DFT-r2SCAN run on ordered GaP0.5As0.5 (P3m1) finished: volume = 21.5 Å³/atom
PET-OMat-S (machine-learned potential) run on Au1 Pd1 Ru1 V1 (Pmmm) finished: volume = 14.9 Å³/atom
MACE-MPA-0 (machine-learned potential) run on Co1 Cs2 H6 K1 (Fm-3m) finished: longitudinal speed of sound in a polycrystal = 3.173 km/s, transverse speed of sound in a polycrystal = 1.709 km/s, elastic Debye temperature = 223.8 K
DFT-PBEsol run on B1 Y5 (R-3m) (remark: without LO-TO splitting) finished: top optical phonon = 430 cm-1
PET-OMat-S+D3(BJ) (machine-learned potential) run on S3 Sb6 Se2 Te4 (Cm) finished: volume = 28.1 Å³/atom
DFT-PBEsol run on wurtzite ZnS (P63mc), applied [1-100]–[0001] shear of +2.25% (remark: without LO-TO splitting) finished: top optical phonon = 338 cm-1; vs measured: unstrained ZnS (F-43m): highest zone-centre phonon = 277 cm⁻¹ (Raman scattering at room temperature)
optB88-vdW run on C3 Mo4 Si1 (Pmm2) finished: theoretical band gap = 0.00 eV
rVV10 run on ZnIn2O4 (R3m) finished: theoretical smallest direct gap = 0.299 eV
DFT-PBEsol run on Br6 Sr1 Th1 (R-3) finished: lowest optical phonon at the zone centre (negative if imaginary) = 33.12 cm⁻¹, mean electronic relative permittivity = 3.463, long-wavelength refractive index (mean over directions) = 1.861, birefringence (extraordinary less ordinary index) = 0.008
DFT-r2SCAN run on Mg5S4Se (R3m) (remark: without LO-TO splitting) finished: top optical phonon = 410 cm-1
PET-MAD-S 1.6+D3(BJ) (machine-learned potential) run on F6 Pb1 Rb2 Zn1 (Fm-3m) finished: longitudinal speed of sound in a polycrystal = 4.061 km/s, transverse speed of sound in a polycrystal = 1.981 km/s, elastic Debye temperature = 256.8 K
r²SCAN+rVV10 run on Bi2 Se2 Sn1 Te2 (R3m) finished: volume = 31.4 Å³/atom
HSEsol+SOC run on Ba3GeO (Imma) finished: volume = 29.8 Å³/atom
DFT-r2SCAN run on In8 Pb1 Sn1 (C2/m) finished: density = 7.642 g/cm³, mean distance to the nearest neighbour = 3.249 Å, lattice constant b = 3.483 Å, lattice constant c = 5.610 Å, β of the conventional cell = 101.2 °, mean distance from Sn to its 12 nearest neighbours = 3.417 Å
PET-OMAD-S (machine-learned potential) run on Cd2Hg4TeS3Se2 (P1) finished: bulk modulus = 52 GPa
DFT-r2SCAN run on Ir5 Rh1 Si4 (C2/m), (001) in-plane biaxial strain of +1.2% finished: longest distance from Ir to its first shell of neighbours = 2.962 Å, strain normal to the (001) plane = -0.665 %
DFT-HSE06 run on Co1 Ge4 Hf2 Ti1 V4 (Amm2), P = 10 GPa finished: volume = 14.6 Å³/atom
DFT-PBEsol run on Li1 Mg1 Sr2 (P4mm) finished: lowest optical phonon at the zone centre (negative if imaginary) = 63.47 cm⁻¹, resistivity from phonons at 300 K (in the basal plane) = 17.11 μΩ cm, resistivity from phonons at 300 K (along c) = 20.98 μΩ cm, electron-phonon coupling constant λ = 0.169, electrons' mean free path at 300 K = 14.85 nm
PET-OMat-S (machine-learned potential) run on Pb3Sn2S2Se3 (R3m) (remark: without LO-TO splitting) finished: top optical phonon = 213 cm-1
DFT-PBEsol run on As1 Ga3 P1 Sb1 (Cm) (remark: without LO-TO splitting) finished: top optical phonon = 348 cm-1
DFT-HSE06 run on As1 B4 N3 (P3m1), +2.4% biaxial strain parallel to (0001), zero out-of-plane strain finished: density of states within about 0.2 eV of the Fermi level = 0.064 states/eV per atom
HLE17 run on MgTe (P4/nmm) finished: theoretical band gap = 2.59 eV; vs measured: MgTe (phase not stated): band gap = 3.49 eV
DFT-HSE06 run on ordered Cs0.25Rb0.25K0.5I (P2/m) finished: volume = 50.5 Å³/atom
DFT-PBEsol run on ordered BaS0.2Se0.8 (Immm), +2.4% strain applied along the [010] axis finished: volume = 35.0 Å³/atom